Computed values

Sc₂TlC (scandium thallium carbide) (P6₃/mmc), (101̄1) surface
functional: r2SCAN+rVV10
surface energy per unit area: 1.5 J/m²

HfTaN (P4/nmm), (111) surface
functional: DFT (PBEsol)
WF: 3.2 eV

TiV2O4 (Fd-3m), gap: HSE06, wavelength: 589, thickness: 50
functional: r2SCAN+U with independent particles and HSE06's gap, at long wavelengths
static refractive index in the independent-particle approximation: 2.48
long-wavelength birefringence in the independent-particle approximation: 0.011

zinc-blende ZnSe (F-43m)
functional: r2SCAN+rVV10
atomic volume: 22 A^3/atom
lab value: volume 22.55 Å³/atom (diffraction)

ZnBeO₂ (zinc beryllium oxide) (I4̄2d), (102) surface
functional: r2SCAN+rVV10
surface energy per unit area: 1.5 J/m²

intermetallic Rh₂Au(011̄2) surface (P3̄m1)
functional: r2SCAN meta-GGA
WF: 5.0 eV

L13 Pt₃Cu
functional: r2SCAN meta-GGA
net magnetization: 0.0 μ_B/atom

SnSi₂O₆(111̄) surface (C2/c)
functional: r2SCAN meta-GGA
surface energy per unit area: 1.1 J/m²

PbAl₂O(BO₃)₂ (R32)
functional: an optimally tuned hybrid (PBE-based)
tuned short-range Fock exchange fraction α: 39.5 %
quadratic spread of the Wannier function used to tune the functional: 0.87 Å²

Ba₂GaGeN (P2₁/m)
functional: r2SCAN, with independent particles
film k at 248 nm: 1.73
film RI at 248 nm: 1.87

Y4SnN3 (P63/mmc)
functional: r2SCAN meta-GGA
net magnetization: 0.0 μ_B/atom

TiTeS (P2₁/m)
functional: r2SCAN+D4
enthalpy of formation: -1.2 eV atom⁻¹